Calculated properties

At the HSE06+D3(BJ) level, monoclinic Mn$_2$TaS$_6$ (space group C2/m) (ferromagnetic) shows a calculated band gap of 0.00 eV. At the hybrid DFT (HSE06) level, monoclinic indium oxide (space group C2/m) shows a calculated band gap of 2.02 eV. Experiment gives In2O3 (cubic bixbyite, Ia-3) a band gap of 2.9 eV. According to MS-B86bl, cubic tungsten trioxide (at 5 GPa) has a calculated band gap of 0.72 eV. Measurements on WO3 (phase not stated) at ambient pressure find a band gap of 2.8 eV (indirect, approximate). At the DFT (r2SCAN) level, orthorhombic Sn$_4$Mo$_3$ReW$_4$ (space group Amm2) (-0.75% biaxial strain parallel to (100)) shows a calculated band gap of 0.00 eV. According to hybrid DFT (HSE06), Ga2In2As3Sb (space group P3m1) has a calculated band gap of 0.00 eV. According to DFT-PBEsol, monoclinic MnGeSe$_4$ (space group C2/m) has a calculated band gap of 0.00 eV. At the evGW0@PBEsol level, CdGeCl4 (space group C2/m) (on the lattice of CdGeBr4) shows a calculated band gap of 4.83 eV. At the hybrid DFT (HSE06) level, rhombohedral GaIn$_3$AsSb$_3$ (space group R3m) shows a calculated band gap of 0.00 eV.